DFT results

Compound & Symmetry & Case & Functional & Remark & Result & observed \\
\hline
FeAl(BO3)2 & R32 & - & Boltzmann equation in r²SCAN+U & without scattering by spins & κ_L,max/κ_L,min at 300 K from the r²SCAN+U phonon BTE 1.04; lattice thermal conductivity along the least conductive direction at 300 K (BTE, r2SCAN+U) 15.69 W/mK; average lattice thermal conductivity at 300 K from the Boltzmann transport equation with r2SCAN+U 16.15 W/mK; r2SCAN+U direction-averaged lattice thermal conductivity κ_L for 20 nm grains at 300 K 5.6 W/mK & - \\
orthorhombic Rb2Te2 & Pbam & start: r²SCAN & G₀W₀@r²SCAN & - & lowest direct QP gap from one-shot GW starting from r2SCAN 1.83 eV; lowest direct bandgap relative to the fundamental bandgap (one-shot GW from r2SCAN) 0.09 eV & - \\
MgAs4 & P41212 & - & r²SCAN+rVV10 & - & volume per atom 23.1 A^3/atom & volume = 22.91 Å³/atom (diffraction) \\
Zn2AuInTe4 & I-4 & temperature: 600, bands: hse06, carriers: holes, doping: 19 & strained cells' levels (r²SCAN, without spin-orbit coupling) & - & hole deformation potential 2.4 eV & - \\
reidite (ZrSiO4) & I41/a & - & r²SCAN & - & formation energy per atom -3.37 eV per atom & ZrSiO4 (phase not stated): formation enthalpy = -2022.1 kJ/mol (298 K) \\
orthorhombic ZnAl2SiN4 & Pmn21 & - & HSE06 & - & volume per atom 10.3 A^3/atom & - \\
trigonal CaAs2O6 & P-31m & wavelength: 193, thickness: 2000, diameter: 80, bias: 5, gap: HSE06, bands: semilocal & HSE06, with r²SCAN's spin-orbit correction & - & calculated photodiode band gap 5.71 eV & - \\
cubic DyS & Fm-3m & - & r²SCAN & - & volume per atom 20.8 A^3/atom & - \\